Simulation summary

At the PBEsol level, klockmannite CuSe (P63/mmc) shows a unit cell dimension a of 3.960 Å, a lattice parameter c of 17.19 Å, a D$_{calc}$ of 6.083 g/cm^3, an average nearest-neighbor distance of 2.347 Å and a shortest interatomic distance involving Cu of 2.286 Å. In experiments on it, a = 3.976, c = 17.243 Å (B18) and the density is 6.122 g/cm³ (klockmannite, 298 K, X-ray density).
According to LDA, ordered Hf$_{0.25}$Ti$_{0.75}$Si (Pm, no. 6) has an atomic volume of 15 Å^3/atom.
At the PET-OMat-S (machine-learned potential) level, PbSiC$_{2}$ (P3m1, no. 156) (ordered P3m1 structure with 12% unlike-atom pairs) shows an enthalpy of formation of 0.9 eV atom⁻¹.
At the PBE+D3(BJ) level, ZrSnS2Se2 (P3m1) shows an atomic volume of 24 Å^3/atom.
At the PBEsol level, Zn$_{4}$Pb$_{7}$BaS$_{12}$ (Pm, no. 6) shows a hole effective mass (harmonic mean over directions) of 0.401 m₀.
According to optB88-vdW, VTiZrN$_{3}$ (P-3m1, no. 164) (ordered P-3m1 structure with 0% unlike-atom pairs) (remark: doubtful: it includes the strain energy of another functional's geometry) has a configurational energy (P3m1 ordering taken as zero) of 1.080 meV/atom.
According to revPBE, AlGaInN$_{3}$ (Cm, no. 8) (biaxial ε$_{∥}$ = +1.2%, (010) plane) has a hole effective mass (harmonic mean over directions) of 0.446 m₀.
According to PBEsol, hcp lanthanum (+1.6% (0001) biaxial strain, out-of-plane dimension fixed) has a density of states N(E) averaged over approximately E$_{F}$ ± 0.2 eV of 1.874 states/eV per atom, an average v$_{F}$ of 3.626 10⁵ m/s, an elastic strain energy of 3.013 meV/atom and an average in-plane stress (tensile positive) of 0.887 GPa.
At the SevenNet-l3i5 (machine-learned potential) level, K$_{3}$S$_{2}$O (P3, no. 143) (biaxial ε$_{∥}$ = +0.8%, (0001) plane) shows an elastic strain energy of 0.516 meV/atom and an average in-plane stress (tensile positive) of 0.378 GPa.
At the MEAM (force field) level, face-centered cubic palladium (at p = 2.5 GPa) shows an atomic volume of 15 Å^3/atom. In experiments on Pd (Fm-3m) at ambient pressure, the volume is 14.75 Å³/atom (diffraction).
At the SevenNet-0+D3(BJ) (machine-learned potential) level, tin dioxide (P3$_{2}$21, no. 154) shows an atomic volume of 16 Å^3/atom. Measurements on SnO2 (P42/mnm) find a volume of 11.92 Å³/atom (diffraction).
According to r2SCAN, wurtzite Si$_{0.5}$Ge$_{0.5}$ (P6$_{3}$mc, no. 186) (biaxial ε$_{∥}$ = +2.4%, (0001) plane) has an elastic strain energy of 15.49 meV/atom and an average in-plane stress (tensile positive) of 4.773 GPa.
According to PBE, InZn$_{8}$Y$_{2}$Na (Pmm2, no. 25) ([001] axis strained uniaxially by +1.6%) has a longest Zn–neighbour distance in the first coordination sphere of 3.279 Å and an average transverse strain of -0.482 %.
According to r2SCAN, magnesium pyrophosphate (C2/m, no. 12) (keeping the Mg$_{2}$As$_{2}$O$_{7}$ lattice) has an electron band mass of 0.45 m₀.
According to r2SCAN, Ba2FeNbO6 (Amm2) has a magnetic moment per atom of 0.5 μB per atom.
According to r2SCAN, Ta3Zr2NbN3 (Cm) (+1.5% biaxial strain in the (001) plane) has a calculated bandgap energy of 0.0 eV.
According to MACE-MPA-0 (machine-learned potential), gray tin (tin) (at p = 3 GPa) (remark: without LO-TO splitting) has a maximum zone-center phonon frequency (no LO-TO splitting) of 171 cm^-1. Measurements on Sn (alpha (diamond cubic), Fd-3m) find a highest zone-centre phonon of 196.7 cm⁻¹ (film, 300 K, Raman mapping).
At the PBE level, Mo$_{2}$CuCo (P4/mmm, no. 123) (keeping the CoCuAl$_{2}$ lattice) shows a magnetic moment per atom of 0.0 μB per atom.
According to PBE, Bi$_{2}$Sn$_{2}$Ni$_{3}$ (Cm, no. 8) ([100] axis strained uniaxially by +2%) has a longest Ni–neighbour distance in the first coordination sphere of 3.291 Å and an average transverse strain of -0.516 %.
According to r2SCAN, Ta2SiGe (Pmm2) (+1% uniaxial strain along [010]) has a density of states N(E) averaged over approximately E$_{F}$ ± 0.2 eV of 0.332 states/eV per atom, an average v$_{F}$ of 7.356 10⁵ m/s, an elastic strain energy of 0.907 meV/atom and a uniaxial stress (+ tensile, − compressive) of 1.729 GPa.
At the LAK level, RuRe (Pm-3m, no. 221) (remark: doubtful: it includes the strain energy of another functional's geometry) shows an E − E(P-3m1) of 505.2 meV/atom.
According to PBEsol, open-framework silicon (Si24) has an atomic volume of 22 Å^3/atom. When Si (Fd-3m) is measured, the volume is 20.02 Å³/atom (298 K, diffraction).
According to LDA+U, FeLi$_{2}$O$_{3}$ (Cmc2$_{1}$, no. 36) (biaxial ε$_{∥}$ = -2%, (100) plane) has a magnetic moment per atom of 0.0 μB per atom.
According to SCAN, ordered Ta$_{0.75}$Nb$_{0.25}$N (Cm, no. 8) has a density of states N(E) averaged over approximately E$_{F}$ ± 0.4 eV of 0.155 states/eV per atom.
According to RPBE, ordered ZnSe$_{0.4}$Te$_{0.6}$ (I-4m2, no. 119) has a hole effective mass (harmonic mean over directions) of 0.205 m₀.
According to PET-MAD-S 1.6 (machine-learned potential), GaTlZnO$_{4}$ (R3m, no. 160) has an atomic volume of 12 Å^3/atom.
According to CHGNet 0.3.0 (machine-learned potential), Si$_{4}$GeC$_{3}$ (P-43m, no. 215) (biaxial ε$_{∥}$ = +2%, (001) plane) has an elastic strain energy of 4.905 meV/atom and an average in-plane stress (tensile positive) of 3.119 GPa.
At the PBE level, TaAlSn$_{2}$O$_{6}$ (P4/mmm, no. 123) (remark: doubtful) shows an electron band mass of 0.42 m₀.
At the SevenNet-0 (machine-learned potential) level, CaTe$_{3}$ (P4/mmm, no. 123) shows an enthalpy of formation of -0.8 eV atom⁻¹.
According to HSE03, ordered Hg$_{3}$P$_{0.5}$As$_{1.5}$ (R-3m, no. 166) has a calculated bandgap energy of 0.0 eV.
According to r2SCAN, ordered NiGe$_{0.5}$Si$_{0.5}$ (Pmc2$_{1}$, no. 26) has a density of states N(E) averaged over approximately E$_{F}$ ± 0.2 eV of 0.280 states/eV per atom.
According to rev-vdW-DF2, ordered W$_{0.5}$Mo$_{0.5}$Te$_{2}$ (P-3m1, no. 164) has an electron band mass of 0.49 m₀.